crystal	space group	system	functional	result	experiment
BeCaO2	I-42d	+1.5% biaxial strain in the (001) plane	HSE06	computed smallest valence-to-conduction band gap at the same k-point 6.556 eV; median optical transition energy E_med 11.80 eV; E(ε) − E(0) 3.348 meV/atom; mean in-plane normal stress in the tension-positive convention 3.668 GPa	-
Sn2SeTe	#8	-	B3LYP	computed smallest valence-to-conduction band gap at the same k-point 1.534 eV; median optical transition energy E_med 3.324 eV	-
chalcopyrite silver gallium selenide	#122	+1.5% [110]/[001] shear strain	r²SCAN	computed smallest valence-to-conduction band gap at the same k-point 0.806 eV	unstrained AgGaSe2 (I-42d): band gap = 1.8 eV (powder, optical band gap)
NiAs-type BaO	P63/mmc	-2% biaxial strain in the (10-10) plane	DD-PBE0	computed smallest valence-to-conduction band gap at the same k-point 4.226 eV	unstrained BaO (NaCl type, Fm-3m): smallest direct gap = 3.98 eV (single crystal, 2 K, direct gap at X point)
Y2GaAlN4	C2/m	on the lattice of Y2ScAlN4	HSE06	computed smallest valence-to-conduction band gap at the same k-point 2.716 eV	-
ZrAs2O6F2	#164	+2.4% strain applied along the [0001] axis	B1WC	computed smallest valence-to-conduction band gap at the same k-point 5.645 eV	-
C4F12O5Sb2	#15	at 3 gigapascals	DD-PBE0	computed smallest valence-to-conduction band gap at the same k-point 8.986 eV	-
C10H12N2	#9	at 2 gigapascals	r2SCAN0	computed smallest valence-to-conduction band gap at the same k-point 4.798 eV	-
ilmenite-type MgGeO3	R-3	-1.5% uniaxial strain along [1-100], other dimensions held	DD-RSH-CAM	computed smallest valence-to-conduction band gap at the same k-point 8.074 eV	unstrained MgGeO3 (Pbca): optical gap = 5.68 eV (polycrystal, 295 K, diffuse reflectance)
C4H9NO2Te	#2	-	rVV10	computed smallest valence-to-conduction band gap at the same k-point 2.710 eV	-
Ca2Ti2SnO8	#12	+3% strain along [001], no Poisson relaxation	LDA	computed smallest valence-to-conduction band gap at the same k-point 2.982 eV	-
La2TaNbO8	#5	-2.25% biaxial (100) strain at constant perpendicular cell length	vdW-DF-C09	computed smallest valence-to-conduction band gap at the same k-point 3.787 eV	-
ScBN2	#160	-	HSE06	computed smallest valence-to-conduction band gap at the same k-point 3.966 eV; harmonic average of the effective mass of holes over crystal directions 0.689 m₀	-
TlPbI3	Pnma	-	HSE06	computed smallest valence-to-conduction band gap at the same k-point 3.210 eV	TlPbI3 (Cmcm): band gap = 2.3 eV
FrAuCu2S2	#12	-	HSE06	computed smallest valence-to-conduction band gap at the same k-point 2.684 eV	-
Ti2RuNiAs2	I-42d	-	BLYP	computed smallest valence-to-conduction band gap at the same k-point 0.681 eV	-
Rb2ZnSnTe4	#121	-1.5% strain applied along the [001] axis	sX-LDA	computed smallest valence-to-conduction band gap at the same k-point 1.539 eV; harmonic average of the effective mass of holes over crystal directions 0.686 m₀	-
Ba2Mg4Si3GeO14	#6	-	LDA	computed smallest valence-to-conduction band gap at the same k-point 4.108 eV	-
CaTiGe2O7	#5	+1% biaxial (001) strain at constant perpendicular cell length	HSE06	computed smallest valence-to-conduction band gap at the same k-point 4.919 eV; E(ε) − E(0) 2.172 meV/atom; mean in-plane normal stress in the tension-positive convention 3.060 GPa	-
C3Se8	#2	at 1 gigapascals	HSE06+D3	computed smallest valence-to-conduction band gap at the same k-point 2.063 eV	-
SnTeS4	P-1	-	r2SCAN+rVV10	computed smallest valence-to-conduction band gap at the same k-point 1.092 eV	-
CaPS3	#148	-	r2SCAN+rVV10	computed smallest valence-to-conduction band gap at the same k-point 3.183 eV	-
C4Cl3CoO4Si	#146	-1.5% strain applied along the [11-20] axis	r2SCAN+D3(BJ)	computed smallest valence-to-conduction band gap at the same k-point 4.155 eV	-
ScInS3	P2/m	-	BLYP	computed smallest valence-to-conduction band gap at the same k-point 0.573 eV	-
ScIn2Al2As5	R3m	-	HSE06	computed smallest valence-to-conduction band gap at the same k-point 1.242 eV	-
C2Cl4N3P	#63	at 1 gigapascals	HSE06+D3	computed smallest valence-to-conduction band gap at the same k-point 4.853 eV; harmonic average of the effective mass of holes over crystal directions 1.584 m₀	-
carbon dioxide	#62	-	HSE06+D3	computed smallest valence-to-conduction band gap at the same k-point 8.437 eV; harmonic average of the effective mass of holes over crystal directions 3.962 m₀	-
TlAsP2S6	#4	-	PBEsol	computed smallest valence-to-conduction band gap at the same k-point 1.788 eV	-
Zn3SnHg2S6	#1	-3.6% strain along [100], no Poisson relaxation	HSE06	computed smallest valence-to-conduction band gap at the same k-point 1.946 eV; E(ε) − E(0) 8.772 meV/atom; uniaxial stress (+ tensile, − compressive) -3.355 GPa	-
CuIn3P2Te2	#115	-	PBE0	computed smallest valence-to-conduction band gap at the same k-point 1.226 eV	-
arsenic trioxide	#160	-	HSE06+D3	computed smallest valence-to-conduction band gap at the same k-point 4.534 eV; harmonic average of the effective mass of holes over crystal directions 1.267 m₀	As2O3 (monoclinic, P21/c): band gap = 4.0 eV
BiScTe3	R3m	-	PBEsol	computed smallest valence-to-conduction band gap at the same k-point 0.495 eV	-